First-principles data

HSE06 gives CsF₆RbSn in No. 149 a density of 3.439 g/cm3, a mean nearest-neighbor separation of 2.194 Å, an a-axis length of 6.631 Å, a unit cell dimension c of 5.718 Å and a mean bond length between the Rb site and its 6 nearest neighbours of 2.781 Å.
r2SCAN gives fluorite-type H₂La in No. 225 a density of 5.145 g/cm3, a mean nearest-neighbor separation of 2.454 Å, an a-axis length of 5.666 Å and a mean bond length between the H site and its 4 nearest neighbours of 2.454 Å. In the lab, it shows a density of 5.14 g/cm³ (fcc) and a = 5.663 Å.
PBEsol predicts that MoSe₆Y₃ in No. 148 has a density of 5.673 g/cm3, a mean nearest-neighbor separation of 2.650 Å, an a-axis length of 12.13 Å, a unit cell dimension c of 11.52 Å and a mean radius of the first coordination shell around the selenium site of 2.949 Å.
r2SCAN predicts that Li₂O₃Sn in No. 36 has a density of 4.217 g/cm3, a mean nearest-neighbor separation of 1.937 Å, an a-axis length of 9.993 Å, a unit-cell edge length b of 5.591 Å, a unit cell dimension c of 5.091 Å and a mean bond length between the Sn site and its 4 nearest neighbours of 1.974 Å. When Li2O3Sn (β, C2/c) is measured, the density is 4.98 g/cm³ (single crystal, X-ray density, X-ray diffraction).
HSE06 predicts that AlLiSe₄Ti in No. 82 has a density of 3.615 g/cm3, a mean nearest-neighbor separation of 2.416 Å, an a-axis length of 5.882 Å, a unit cell dimension c of 10.56 Å and a mean bond length between the Li site and its 4 nearest neighbours of 2.583 Å.
PBEsol predicts that O₄SnU in No. 141 has a density of 7.806 g/cm3, a mean nearest-neighbor separation of 2.056 Å, an a-axis length of 6.691 Å, a unit cell dimension c of 7.995 Å and a mean bond length between the Sn site and its 4 nearest neighbours of 2.237 Å.
r2SCAN gives MgPb₂Se₅Sn₂ in No. 166 a density of 6.609 g/cm3, a mean nearest-neighbor separation of 2.965 Å, an a-axis length of 4.227 Å, a unit cell dimension c of 52.17 Å and a mean bond length between the Se site and its 6 nearest neighbours of 2.999 Å.
r2SCAN gives NaCl-type SSn a density of 5.102 g/cm3, a mean nearest-neighbor separation of 2.906 Å, an a-axis length of 5.812 Å and a mean bond length between the Sn site and its 6 nearest neighbours of 2.906 Å. As measured, SSn (Fm-3m) has a = 5.8 Å (diffraction). As measured, SSn (Pnma) has a density of 5.08 g/cm³ (288 to 298 K).
PBEsol predicts that Co₂Ni₂PdPt₅ in No. 10 has a density of 16.43 g/cm3, a mean nearest-neighbor separation of 2.602 Å, an a-axis length of 4.572 Å, a unit-cell edge length b of 2.685 Å, a unit cell dimension c of 10.91 Å and a lattice parameter β (conventional cell) of 96.55 °.
r2SCAN gives BaCaAsBr in R-3m a density of 3.935 g/cm3, a mean nearest-neighbor separation of 3.095 Å, an a-axis length of 4.996 Å, a unit cell dimension c of 38.91 Å and a mean bond length between the As site and its 4 nearest neighbours of 3.000 Å.
HSE06 gives BiAlO3 in R-3c a density of 8.838 g/cm3, a mean nearest-neighbor separation of 1.999 Å, an a-axis length of 5.350 Å, a unit cell dimension c of 12.91 Å and a mean bond length between the Bi site and its 12 nearest neighbours of 2.671 Å. When BiAlO3 (perovskite, R3c) is measured, the density is 8.201 g/cm³ (from unit-cell volume).
r2SCAN gives Al₅Cu₆Ti in No. 65 a density of 5.925 g/cm3, a mean nearest-neighbor separation of 2.538 Å and a mean bond length between the Ti site and its 14 nearest neighbours of 2.768 Å.